formula; space group; case; experiment; method; remark; result
Sr2AuZn3; Imm2, no. 44; -; -; MACE-MPA-0 (machine-learned potential); without LO-TO splitting; highest-frequency Γ mode without LO–TO splitting 131 cm-1
V2AlN; P6_3/mmc, no. 194; -; -; DFT (r2SCAN); -; calculated energy band gap 0.00 eV
InAl5As3Bi3; P3m1, no. 156; at the lattice parameters of InAl5As3Sb3; -; MS1; -; calculated Eg^dir 0.150 eV
PbHgTe2; C2; -; -; DFT (r2SCAN); -; cell volume per atom 31.9 Å^3/atom
In2CoNi9; P4/mmm, no. 123; -; -; DFT (PBEsol); -; formation enthalpy -0.04 eV/atom
scandium(III) telluride; Fddd, no. 70; -; volume = 29.41 Å³/atom (298 K, diffraction); GAM; -; cell volume per atom 32.2 Å^3/atom
Bi2S2Te; Immm, no. 71; -; -; EV93; -; hole eff. mass (directional harmonic avg.) 0.263 m_0
A15 V3Co; -; ε_[001] = -3%, uniaxial; -; optB88-vdW; -; calculated energy band gap 0.00 eV
YGeSi; Cmcm, no. 63; -; -; DFT (PBEsol); -; "unit-cell edge length a 3.964 Å; unit-cell edge length b 15.98 Å; unit cell dimension c 3.798 Å; density 5.234 g/cm3; mean NN distance 2.676 Å"
GdAgOS; P4/nmm; -; -; hybrid DFT (HSE06); -; formation enthalpy -2.04 eV/atom
SrPt4Sn; F-43m, no. 216; at the lattice parameters of SrAu4Sn; -; hybrid DFT (HSE06); -; density of electronic states g(E) within roughly 0.2 eV on either side of the Fermi level 0.472 states/eV per atom
GaCuS2; R-3m, no. 166; -; GaCuS2 (I-42d): electron mass = 0.13 m_e (phase-shift-difference); revTPSS; -; CBM effective mass 0.31 m_0
Sc3SbIn2F14; Imm2, no. 44; at 10 GPa; -; DFT (PBEsol); doubtful; hole eff. mass (directional harmonic avg.) 3.553 m_0
CaLa2HfO6; R-3; -; -; MACE-MPA-0 (machine-learned potential); -; cell volume per atom 15.1 Å^3/atom
Bi2PS2; C2/m, no. 12; -; -; BLYP; -; calculated energy band gap 0.25 eV
Tl4MnPbF12; R-3m, no. 166; at 6 GPa; -; DFT (PBEsol); -; "unit-cell edge length a 5.735 Å; unit cell dimension c 27.86 Å; density 8.208 g/cm3; mean NN distance 2.135 Å; avg. NN distance at the Pb site (6 neighbors) 2.067 Å"